{"compound": "AlInMg4Pt2", "space_group": "No. 187", "system": "(11-20)-oriented surface, 11.2-Å-thick slab", "method": "HSE", "remark": "doubtful: it includes the strain energy of another functional's geometry", "γ_surf [J m-2]": 1.14}
{"compound": "hexagonal FeGe", "method": "PET-OMat-S (machine-learned potential)", "atomic volume [Å^3/atom]": 14.4, "observed": "FeGe (P213): volume = 12.89 Å³/atom (diffraction)"}
{"compound": "As3SnZn2", "space_group": "No. 9", "system": "(0 1 0)-oriented surface, 18.3-Å-thick slab", "method": "GGA-PBEsol", "work function Φ [eV]": 5.31}
{"compound": "Ba3MnO9Sn2", "space_group": "No. 164", "system": "lead incorporated on the tin sublattice, on 1 of 4 sublattice sites", "method": "r²SCAN", "net magnetic moment of the simulation cell (spin only) [μ_B]": 6.001, "largest on-site spin moment [μ_B]": 2.800}